Simulation summary

Ga$_{3}$In$_{4}$As$_{3}$Sb$_{4}$ (P1) / r2SCAN / cell parameter a: 4.372 angstrom / cell length b: 9.789 angstrom / length of lattice vector c: 10.69 angstrom
ordered CuS$_{0.5}$Te$_{0.5}$ (I$\bar{4}$2d) / r2SCAN / cell parameter a: 5.500 angstrom / length of lattice vector c: 10.97 angstrom
Sr$_{3}$AsClBr$_{2}$ (P4/mmm) / r2SCAN / cell parameter a: 6.168 angstrom / length of lattice vector c: 6.274 angstrom
AgZr$_{4}$ (I4/mmm), $\mathrm{Cd_{Ag}}$ defect, 1 in 5 / r2SCAN / cell parameter a: 3.195 angstrom / length of lattice vector c: 21.62 angstrom / average nearest-neighbor distance at the 12-coordinate dopant site: 3.106 angstrom / relative variation of the volume per atom: 0.580 %
MgLa2Zn3In4 (P-4m2) / r2SCAN / cell parameter a: 4.525 angstrom / length of lattice vector c: 11.54 angstrom
hexagonal WVS₄ (P6̄m2, no. 187), chromium replacing vanadium, 1 in 4 / rev-vdW-DF2 / cell parameter a: 3.152 angstrom / length of lattice vector c: 12.05 angstrom / average nearest-neighbor distance at the 6-coordinate dopant site: 2.315 angstrom / relative variation of the volume per atom: -1.228 %
ordered Cd$_{0.4}$Zn$_{0.6}$S$_{0.2}$Se$_{0.8}$ (R3m), $\mathrm{Ga_{Cd}}$ defect (next to 3 S and 1 Se), 1 in 8 / r2SCAN / cell parameter a: 4.092 angstrom / length of lattice vector c: 50.39 angstrom / average nearest-neighbor distance at the 4-coordinate dopant site: 2.429 angstrom / relative variation of the volume per atom: -0.228 %
Rh$_{5}$Nb$_{4}$As$_{5}$ (I$\bar{4}$), $\mathrm{Se_{As}}$ defect (8-fold site), 1 in 15 / r2SCAN / cell parameter a: 9.330 angstrom / length of lattice vector c: 5.944 angstrom / average nearest-neighbor distance at the 8-coordinate dopant site: 2.792 angstrom / relative variation of the volume per atom: 0.142 %
ordered Sn$_{0.125}$Ge$_{0.625}$Si$_{0.25}$ (Pmm2) / r2SCAN / cell parameter a: 4.046 angstrom / cell length b: 8.089 angstrom / length of lattice vector c: 5.726 angstrom
Mn6CoPt (P4/mmm), Fe substituting for Co, 1 in 4 / PBEsol (remark: doubtful) / cell parameter a: 3.579 angstrom / length of lattice vector c: 7.082 angstrom / average nearest-neighbor distance at the 12-coordinate dopant site: 2.475 angstrom / relative variation of the volume per atom: -0.065 %
AlCoNbLi (F$\bar{4}$3m) / HSE06 / cell parameter a: 5.885 angstrom / mass density: 6.052 g/cm3 / mean NN distance: 2.548 angstrom / average distance from Nb to its 8 nearest neighbors: 2.548 angstrom
HgPo (P3$_{1}$21) / HSE06 / cell parameter a: 4.797 angstrom / length of lattice vector c: 10.49 angstrom
FeCo3Pd2 (P-3m1) / r2SCAN / cell parameter a: 2.664 angstrom / length of lattice vector c: 12.36 angstrom / mass density: 9.741 g/cm3 / mean NN distance: 2.529 angstrom / minimum interatomic distance: 2.428 angstrom
SbSeCl (P2$_{1}$/m) / rVV10 / cell parameter a: 6.048 angstrom / cell length b: 4.072 angstrom / length of lattice vector c: 7.050 angstrom / mass density: 4.517 g/cm3 / mean NN distance: 2.814 angstrom / average distance from Sb to its 6 nearest neighbors: 2.882 angstrom
NiLiH$_{3}$ (R$\bar{3}$m) / r2SCAN / cell parameter a: 4.539 angstrom / length of lattice vector c: 5.571 angstrom / mass density: 3.441 g/cm3 / mean NN distance: 1.739 angstrom / average distance from Li to its 12 nearest neighbors: 2.271 angstrom
Tl$_{3}$Sr$_{5}$ (Fmmm), $\mathrm{Cd_{Tl}}$ defect (10-fold site), 1 in 12 / r2SCAN / cell parameter a: 12.67 angstrom / cell length b: 12.67 angstrom / length of lattice vector c: 15.66 angstrom / average nearest-neighbor distance at the 10-coordinate dopant site: 3.795 angstrom / relative variation of the volume per atom: -0.120 %
CaSc2In3 (P4/mmm), La substituting for Ca, 1 in 4 / r2SCAN / cell parameter a: 3.645 angstrom / length of lattice vector c: 11.03 angstrom / average nearest-neighbor distance at the 14-coordinate dopant site: 3.512 angstrom / relative variation of the volume per atom: 1.042 %
hexagonal InGdO$_{3}$, $\mathrm{Ge_{In}}$ defect, 1 in 6 / PBEsol / cell parameter a: 6.302 angstrom / length of lattice vector c: 12.24 angstrom / average nearest-neighbor distance at the 5-coordinate dopant site: 1.899 angstrom / relative variation of the volume per atom: -1.451 %
SnNb2O6 (C2/c) / HSE06 / cell parameter a: 17.15 angstrom / cell length b: 4.873 angstrom / length of lattice vector c: 5.591 angstrom / mass density: 5.695 g/cm3 / mean NN distance: 1.898 angstrom / interaxial angle β in the conventional cell: 91.70 °; vs experiment: SnNb2O6 (C2/c): a = 17.12 Å (film, 20 nm, X-ray diffraction, on the paper's own axes)
GeAs$_{2}$Te$_{4}$ (R$\bar{3}$m), $\mathrm{Si_{Ge}}$ defect, 1 in 4 / r2SCAN+rVV10 / cell parameter a: 4.075 angstrom / length of lattice vector c: 40.32 angstrom / average nearest-neighbor distance at the 6-coordinate dopant site: 2.873 angstrom / relative variation of the volume per atom: -0.502 %
Bi$_{2}$O$_{2}$Te (I4/mmm) / HSE06 / cell parameter a: 3.968 angstrom / length of lattice vector c: 12.76 angstrom; vs experiment: a = 3.98, c = 12.7 Å (tetragonal layered)
ZnBaSi (P6$_{3}$/mmc) / r2SCAN / cell parameter a: 4.350 angstrom / length of lattice vector c: 9.848 angstrom; vs experiment: a = 4.387, c = 9.683 Å (diffraction)
Cs2ScAgF6 (Fm-3m) / HSE06 / cell parameter a: 9.072 angstrom / mass density: 4.738 g/cm3 / mean NN distance: 2.312 angstrom / minimum interatomic distance: 2.025 angstrom
Ir$_{4}$Ta$_{3}$ZrSi$_{4}$ (Pm), $\mathrm{Nb_{Ta}}$ defect (next to 6 Ir, 5 Si and 4 Ta), 1 in 6 / r2SCAN / cell parameter a: 6.439 angstrom / cell length b: 3.827 angstrom / length of lattice vector c: 7.304 angstrom / average nearest-neighbor distance at the 15-coordinate dopant site: 2.961 angstrom / relative variation of the volume per atom: 0.125 %
ordered Sr$_{0.125}$Ca$_{0.875}$ (Fm$\bar{3}$m) / r2SCAN / cell parameter a: 11.28 angstrom
SnGeTe$_{3}$ (Ima2) / PBEsol / cell parameter a: 4.143 angstrom / cell length b: 12.58 angstrom / length of lattice vector c: 11.90 angstrom
ordered Sr$_{0.75}$Ca$_{0.25}$Se (Pm$\bar{3}$m), $\mathrm{Ba_{Sr}}$ defect, 1 in 12 / PBEsol / cell parameter a: 6.159 angstrom / average nearest-neighbor distance at the 6-coordinate dopant site: 3.148 angstrom / relative variation of the volume per atom: 1.345 %
CuPtO$_{2}$ (R$\bar{3}$m) / r2SCAN / cell parameter a: 2.905 angstrom / length of lattice vector c: 18.11 angstrom / mass density: 10.94 g/cm3 / mean NN distance: 1.961 angstrom / average distance from Pt to its 2 nearest neighbors: 1.952 angstrom
cubic CrN, $\mathrm{Al_{Cr}}$ defect, 12.5% Al / PBEsol (remark: not the ground state; doubtful) / cell parameter a: 4.077 angstrom / average nearest-neighbor distance at the 6-coordinate dopant site: 2.007 angstrom / relative variation of the volume per atom: 2.000 %
RhTi$_{2}$ (I4/mmm), $\mathrm{Mn_{Ti}}$ defect, 1 in 18 / r2SCAN / cell parameter a: 3.044 angstrom / length of lattice vector c: 9.818 angstrom / average nearest-neighbor distance at the 14-coordinate dopant site: 2.896 angstrom / relative variation of the volume per atom: -0.299 %
palmierite-type Nb$_{2}$Ba$_{3}$O$_{8}$ / r2SCAN / cell parameter a: 6.060 angstrom / length of lattice vector c: 21.35 angstrom / mass density: 5.325 g/cm3 / mean NN distance: 2.030 angstrom / average distance from Ba to its 4 nearest neighbors: 2.720 angstrom; vs experiment: a = 6.048, c = 21.289 Å (diffraction)
CuAu$_{5}$Ca$_{6}$ (Cmmm) / r2SCAN / cell parameter a: 5.077 angstrom / cell length b: 15.23 angstrom / length of lattice vector c: 7.216 angstrom